PbTe in P63/mmc, +1% uniaxial strain along [0001] | MACE-MPA-0 (machine-learned potential) | ΔE vs. the undeformed cell: 0.553 meV/atom | stress along the uniaxial loading direction (positive for tension): 0.499 GPa
NbIr2 in Cmcm, on the lattice of CrIr2 | GGA-PBEsol | mean density of states in a window of roughly ±0.2 eV centred on E_F: 0.703 states/eV per atom
thiourea (CH4N2S) in Pnma, #62, external pressure of 4.5 GPa | r²SCAN+D3(BJ) (remark: without LO-TO splitting) | maximum zone-center phonon frequency (no LO-TO splitting): 3539 cm-1 [expt.: CH4N2S (Pnma) at ambient pressure: highest zone-centre phonon 3377 cm⁻¹ (powder, FTIR transmission)]
C32H34N2O2S2 in P-1, at 1.5 GPa | rVV10 (remark: doubtful: the cell isn't fully relaxed) | harmonic mean of the directional hole effective masses: 8.530 mₑ
hexagonal CrP2 in P-6m2, #187 | vdW-DF (remark: doubtful: the gap is so narrow that the bands may be crossed or inverted) | calculated direct gap E_g,dir: 0.080 eV
CuCoP2O7 in C2, at 16 GPa | DFT-LDA (remark: doubtful: the run may have ended in a false, metastable or unconverged electronic or spin state) | net magnetic moment μ: 0.29 μB per atom
Zn2Hg2Se3S in Pm | GGA-PBEsol | softest optical mode frequency at q = 0 (negative if unstable): 24.63 cm-1 | strong optical absorption onset E_onset at 10 μm⁻¹: 1.772 eV | optical reflectance for 589 nm light: 30.52 % | refractive index n (λ = 589 nm): 3.292 | extinction coefficient k at 589 nm: 0.729 | refractive index n (λ = 193 nm): 2.061
Mo6Al7 in R-3m | EAM (force field) (remark: doubtful: it relaxed to a cell whose proportions differ from the given one's by over 8%) | bulk elastic modulus: 166 GPa
cubic Mg2Si in Fm-3m, #225, +2.4% [111] uniaxial strain, lateral dimensions fixed | optB88-vdW | softest optical mode frequency at q = 0 (negative if unstable): 244.7 cm-1
tetragonal ZrNbV2N4 in P4/mmm, #123 | HLE17 | mean density of states in a window of roughly ±0.2 eV centred on E_F: 0.617 states/eV per atom | spin polarization around the Fermi energy: 65.15 % | largest atomic spin magnetic moment: 2.323 Bohr magnetons
UGeSe in I4/mmm | DFT-LDA | net magnetic moment μ: 0.54 μB per atom
tetragonal Fr2PdH4 in I4/mmm, #139 | HSE06 hybrid DFT | electron effective mass: 0.56 mₑ
cubic La6C2InSb in Fm-3m, #225 | r2SCAN meta-GGA | Voigt-Reuss-Hill Poisson ratio ν_VRH: 0.227 | longitudinal wave velocity of the polycrystalline aggregate: 4.355 km/s | transverse elastic wave velocity in the polycrystal: 2.589 km/s | Θ_D (elastic): 279.6 K
rhombohedral V3Mn3Sb2 in R32, #155 | GGA-PBEsol | mean density of states in a window of roughly ±0.2 eV centred on E_F: 1.001 states/eV per atom
monoclinic WMo2Ge2Si4 in C2/m, #12 | PET-MAD-S 1.6 (machine-learned potential) | shear modulus (VRH average): 164.9 GPa | E_VRH: 381.8 GPa | Voigt-Reuss-Hill Poisson ratio ν_VRH: 0.158 | longitudinal wave velocity of the polycrystalline aggregate: 6.937 km/s | transverse elastic wave velocity in the polycrystal: 4.423 km/s | Θ_D (elastic): 602.5 K
tetragonal Fe2PtAl3 in P4/mmm, #123, +1% strain applied along the [100] axis | r2SCAN meta-GGA | net magnetic moment μ: 0.08 μB per atom
rhombohedral InGaMgSe4 in R3m, #160 | SevenNet-l3i5 (machine-learned potential) | softest optical mode frequency at q = 0 (negative if unstable): 27.34 cm-1
trigonal GeSb4S7 in P-3m1, #164 | GLLB-SC | calculated bandgap energy: 0.89 eV
rhombohedral CoAgAl5 in R3m, #160 | r2SCAN meta-GGA | crystal density: 4.773 g cm⁻³ | ⟨d_NN⟩: 2.643 Å | cell parameter a: 2.843 Å | cell parameter along the c axis: 44.99 Å | mean distance between the silver site and the 12 closest atoms: 2.817 Å
rock-salt YSe in Fm-3m, -0.8% uniaxial strain along [001] | M06-SX | mean density of states in a window of roughly ±0.2 eV centred on E_F: 0.396 states/eV per atom | average Fermi velocity: 10.70 10⁵ m/s | ΔE vs. the undeformed cell: 1.108 meV/atom | stress along the uniaxial loading direction (positive for tension): -1.664 GPa
trigonal ordered Cs0.5K0.5ZnP in P-3m1, #164 | GGA-PBEsol | bulk elastic modulus: 40 GPa
Ru2CoPtNi2 in P4mm | DFT-LDA | E_form: 0.07 eV per atom
hexagonal Cu2Ge3 in P63/mmc, #194 | HSE06 hybrid DFT | E_form: 0.18 eV per atom
monoclinic Co2Ti3O8 in C2/m, #12 | GGA-PBEsol | E_form: -2.32 eV per atom
tetragonal CrPd2Ag in P4/mmm, #123 | DFT-LDA | average volume per atom: 14.3 A^3/atom
Sc5PdAl4 in P4/mmm, on the lattice of Sc5PdGa4 | WC (remark: doubtful) | mean density of states in a window of roughly ±0.2 eV centred on E_F: 0.395 states/eV per atom
orthorhombic Nb4Co3Ni in Amm2, #38 | GGA-PBEsol (remark: without LO-TO splitting) | maximum zone-center phonon frequency (no LO-TO splitting): 255 cm-1
Ag2BiSbSe4 in Cmme | r2SCAN meta-GGA | calculated bandgap energy: 0.00 eV
monoclinic Y2ZnMnO6 in C2/m, #12, ferromagnetic | optB88-vdW | largest atomic spin magnetic moment: 2.593 Bohr magnetons
Mg3Zn3S2Se4 in P3m1, at 2 GPa | HSE06 hybrid DFT | ΔV/V: -3.134 %
IrRh6In in P4/mmm | GGA-PBEsol (remark: doubtful: the average over energy may be far from the value at the Fermi level itself, and can even change the other way) | mean density of states in a window of roughly ±0.2 eV centred on E_F: 0.874 states/eV per atom
orthorhombic AgGaS2 in Amm2, #38 | WC | calculated bandgap energy: 0.00 eV [expt.: AgGaS2 (I-42d): band gap 2.62 eV (298 K)]